First-principles data

Formula & Space group & Case & expt. & Method & Remark & Result \\
\hline
Ga₂LaO₆Y & P4/mmm & - & - & PBEsol & - & cell volume per atom 11.4 A^3/atom \\
Au₃Mn₃O₈ & R32 & - & - & PET-OMat-S (machine-learned potential) & - & second-order elastic constant C11 93.89 GPa; second-order elastic constant C12 125.7 GPa; second-order elastic constant C13 111.0 GPa; second-order elastic constant C33 125.2 GPa; second-order elastic constant C44 -42.42 GPa \\
rock-salt vanadium carbide & - & - & volume 9.14 Å³/atom (diffraction) & PBE & - & cell volume per atom 9.0 A^3/atom \\
AlB₃N₄ & Pmm2 & - & - & HSE06@PBE & - & theoretical direct band gap 4.382 eV \\
WMoSe4 & - & sheet, +1% biaxial strain in its plane & - & HSE03 & - & E_vac − E_VBM 5.58 eV \\
O₆RuSr₂Ta & P4/mmm & uniaxially strained by +2.25% along [110], zero transverse strain & - & LDA & - & total magnetic moment per atom 0.09 μB per atom \\
BiSbSe₃ & - & isolated sheet, uniaxially strained by -2% along a shortest lattice vector & - & HSE06@PBE & doubtful & electron affinity χ 4.77 eV \\
Sb₂SeTe₂ & - & isolated sheet & - & PW91 & - & electron affinity χ 4.46 eV \\
wurtzite aluminum nitride & P6₃mc & [112̄0] axis strained uniaxially by +1% & - & PBEsol & - & mean ε_trans -0.261 % \\
NiPdRh₄S₈ & F4̄3m & - & - & revPBE & doubtful: it includes the strain energy of another functional's geometry & heat of formation -0.37 eV atom⁻¹ \\
C₂Hf₅N₃ & R3̄m & +2.4% isotropic strain within the (0001) plane & - & MACE-MPA-0 (machine-learned potential) & - & elastic strain energy 22.71 meV per atom; half-trace of the in-plane stress tensor (compression negative) 12.16 GPa \\
ReSe₆SnW & Cm & +2% isotropic strain within the (001) plane & - & PBE+D3(BJ) & - & mean density of states in a window of roughly ±0.2 eV centred on EF 0.355 states/eV per atom; elastic strain energy 5.623 meV per atom; half-trace of the in-plane stress tensor (compression negative) 2.063 GPa \\
ordered Mg₀.₇₅Zn₀.₂₅O & Pm3̄m & -1% isotropic strain within the (001) plane & - & PBE & - & crystal density 4.358 g/cc; mean nearest-neighbor separation 2.115 angstrom; d_min(O–first shell) 2.115 angstrom; longest center-to-vertex distance in the O coordination polyhedron 2.154 angstrom; ε⊥ (normal to the (001) plane) 0.825 % \\
ordered Hf₀.₂Zr₀.₈O₂ & R3̄m & - & - & HSE06 & - & theoretical energy band gap 5.02 eV \\
WC-type molybdenum phosphide & - & -1.5% biaxial strain in (0001), no Poisson relaxation & - & PET-MAD-S 1.6 (machine-learned potential) & - & elastic strain energy 8.620 meV per atom; half-trace of the in-plane stress tensor (compression negative) -6.557 GPa \\
ordered SnReS₃.₅Se₀.₅ & P3m1 & - & - & SCAN & - & mean density of states in a window of roughly ±0.4 eV centred on EF 0.297 states/eV per atom \\
β-silicon nitride & - & -1.5% isotropic strain within the (101̄0) plane & unstrained Si3N4 (P63/m): volume 10.42 Å³/atom (diffraction) & PBEsol & - & cell volume per atom 10.3 A^3/atom \\
Zr2TiMoSi8 & P2 & - & - & LDA (VWN) & - & mean density of states in a window of roughly ±0.4 eV centred on EF 0.295 states/eV per atom \\
AgGaH₄O₄ & P2/m & pressure: 1 GPa & - & PBE+D3(BJ) & - & harmonic mean of the directional hole effective masses 2.422 m_0 \\
FeCo2Sn3 & Cmmm & - & - & LDA & - & theoretical energy band gap 0.00 eV \\
Ge₃NiSr₂ & Pnnm & - & - & PBE & - & cell volume per atom 24.4 A^3/atom \\
ordered In₀.₇₅Ga₀.₁₂₅Al₀.₁₂₅N & P3m1 & [0001] axis strained uniaxially by -1.5% & - & PBEsol & - & cell volume per atom 14.1 A^3/atom \\
B₃Fe₁₅Gd₂Pt₂ & R3̄m & - & - & PBE+U & - & total magnetic moment per atom 0.74 μB per atom \\
ordered Ge₀.₇₅Si₀.₂₅ & P6₃mc & - & - & HSE06 & - & theoretical energy band gap 0.81 eV \\